First-principles data

formula, symmetry, system, method, remark, result, measured
Ni₃Pd₃In₂Sn₄, "Imm2, #44", -, rMS-RPBEl, -, electronic density of states near the Fermi level (within about 0.4 eV) 0.392 states/eV per atom, -
nickel monoaluminide (NiAl), "Pmmn, #59", -, DFT (PBEsol), -, electronic density of states near the Fermi level (within about 0.4 eV) 0.447 states/eV per atom; Hill shear modulus 70.08 GPa; polycrystalline Young's modulus (Hill) 184.3 GPa; energy per atom referenced to the CsCl-type structure 69.55 meV per atom; Poisson's ratio ν_H in the Hill approximation 0.315; longitudinal acoustic velocity (polycrystalline average) 6.585 km s⁻¹, "NiAl (Pm-3m): shear modulus 71.5 GPa (polycrystal, 295 K); NiAl (Pm-3m): Young's modulus 188 GPa (polycrystal, 298 K), Poisson's ratio 0.318 (ultrasonic pulse-echo)"
Y₆In₃PN₂, "C2/m, #12", in the unit cell of Sc₆In₃PN₂, HSE12s, -, electronic density of states near the Fermi level (within about 0.4 eV) 0.337 states/eV per atom, -
Ag₃PdNi, "P2/m, #10", -, DFT (PBEsol), -, electronic density of states near the Fermi level (within about 0.4 eV) 0.757 states/eV per atom; highest Gamma-point phonon wavenumber of the calculated cell 239.1 cm-1; largest on-site spin moment 0.157 μB; enthalpy of mixing ΔH_mix from the R-3m end members Pd₄Ni and Ag₄Ni -6.143 meV per atom, -
SrCaY₄Ag₄Au₂, "Imm2, #44", -, DFT (PBEsol), -, electronic density of states near the Fermi level (within about 0.4 eV) 0.682 states/eV per atom; Hill shear modulus 27.70 GPa; polycrystalline Young's modulus (Hill) 72.61 GPa; highest Gamma-point phonon wavenumber of the calculated cell 172.4 cm-1; enthalpy of mixing ΔH_mix from the I4mm end members CaY₂Ag₂Au and SrY₂Ag₂Au 3.894 meV per atom; Poisson's ratio ν_H in the Hill approximation 0.311, -
Hf₃Ru₆In₂Ga, "Immm, #71", -, BEEF-vdW, -, electronic density of states near the Fermi level (within about 0.4 eV) 0.943 states/eV per atom; enthalpy of mixing ΔH_mix from the Fm-3m end members HfRu₂In and HfRu₂Ga 6.530 meV per atom, -
Pt₄S₂Se₅Te, "P3m1, #156", "(0001) biaxial strain, ε_∥ = +1.5%, ε_⊥ = 0", HSE06+D3(BJ), doubtful: it relaxed to a cell whose proportions differ from the given one's by over 8%, electronic density of states near the Fermi level (within about 0.4 eV) 0.208 states/eV per atom; E(ε) − E(0) 7.572 meV per atom; half-trace of the in-plane stress tensor (compression negative) 4.174 GPa, -
K₂AuBr₂Cl₂, "Cmmm, #65", -, DFT (r2SCAN), "doubtful: a missing or small moment may come from starting with too little spin, or none", electronic density of states near the Fermi level (within about 0.4 eV) 0.327 states/eV per atom, -
Ba₂SnGe, "C2, #5", -, HISS, -, electronic density of states near the Fermi level (within about 0.4 eV) 0.285 states/eV per atom, -
LaZnHfAs₃, "P2₁/m, #11", -, r2SCAN+D3(BJ)-ATM, -, electronic density of states near the Fermi level (within about 0.4 eV) 0.113 states/eV per atom, -
L10 NiPt, "P4/mmm, #123", -, DFT (r2SCAN), -, electronic density of states near the Fermi level (within about 0.4 eV) 1.037 states/eV per atom; spin polarization near the Fermi level -59.45 %; largest on-site spin moment 0.933 μB, "Ni0.5Pt0.5 (alloy, Fm-3m): ordered moment 0.28 μB (for Ni, magnetic diffuse neutron scattering)"
MgMn4Sn, F-43m, -, r2SCAN+rVV10, -, electronic density of states near the Fermi level (within about 0.4 eV) 1.242 states/eV per atom, -
LaY3Ni4, Cm, -, DFT (r2SCAN), -, electronic density of states near the Fermi level (within about 0.4 eV) 0.740 states/eV per atom; highest Gamma-point phonon wavenumber of the calculated cell 170.1 cm-1; enthalpy of mixing ΔH_mix from the Cmcm end members LaNi and YNi 9.336 meV per atom, -
W₂Ru₃PtNi₂, "Fmmm, #69", -, DFT (PBEsol), -, electronic density of states near the Fermi level (within about 0.4 eV) 0.788 states/eV per atom; Hill shear modulus 150.5 GPa; polycrystalline Young's modulus (Hill) 389.2 GPa; highest Gamma-point phonon wavenumber of the calculated cell 241.7 cm-1; enthalpy of mixing ΔH_mix from the P4/mmm end members WRu₂Ni and WPt₂Ni -27.54 meV per atom; Poisson's ratio ν_H in the Hill approximation 0.293, -
YAg₄Zn₂, "I4/mmm, #139", -, DFT (r2SCAN), -, electronic density of states near the Fermi level (within about 0.4 eV) 0.415 states/eV per atom; highest Gamma-point phonon wavenumber of the calculated cell 199.1 cm-1, -
Sc₆NiRu₂Ir₃, "C2/m, #12", +2% [010] uniaxial strain, DFT (PBEsol), -, electronic density of states near the Fermi level (within about 0.4 eV) 0.354 states/eV per atom; E(ε) − E(0) 4.187 meV per atom; uniaxial stress (tension positive) 4.018 GPa, -